DFT results

According to PET-OMAD-S (machine-learned potential), tetragonal InAgTe2 [I-42d] has an incompressibility of 40 GPa. Experiment gives InAgTe2 (I-42d) a bulk modulus of 34.01 GPa (powder).

According to GGA-PBEsol, tetragonal IrPtRuNb [P4mm] has an incompressibility of 285 GPa.

At the PET-MAD-S 1.6 (machine-learned potential) level, tetragonal PtRhRu2 [P4mm] shows an incompressibility of 258 GPa.

At the GGA-PBEsol level, cubic ordered ZnTe0.25S0.75 [P-43m] shows an incompressibility of 69 GPa.

At the LDA level, YZnPb [F-43m] shows an incompressibility of 64 GPa.

According to GGA-PBEsol, cristobalite-type BPO4 (+1.5% (110) biaxial strain) has an incompressibility of 53 GPa. In experiments on BPO4 (I-4), the bulk modulus is 56 GPa (powder, high-pressure X-ray diffraction).

At the GGA-PBEsol level, L12 AuCu3 [Pm-3m] shows an incompressibility of 170 GPa. Measurements on it find a bulk modulus of 152 GPa.

At the GGA-PBEsol level, rhombohedral Zr2HfB6 [R-3m] shows an incompressibility of 256 GPa.

According to PET-OMAD-S (machine-learned potential), monoclinic Mg3As2 [C2/m] has an incompressibility of 54 GPa.

At the PET-OMAD-S (machine-learned potential) level, Sr4Te3Se [Pm-3m] shows an incompressibility of 39 GPa.

At the GGA-PBEsol level, rock-salt TiC [Fm-3m] (at 12 GPa) shows an incompressibility of 316 GPa. When TiC (Fm-3m) at ambient pressure is measured, the bulk modulus is 254 GPa.

According to GGA-PBEsol, tetragonal BeO [P42/mnm] (+1.5% shear, axes [100] and [001]) has an incompressibility of 206 GPa. Measurements on unstrained BeO (P63mc) find a bulk modulus of 220 GPa.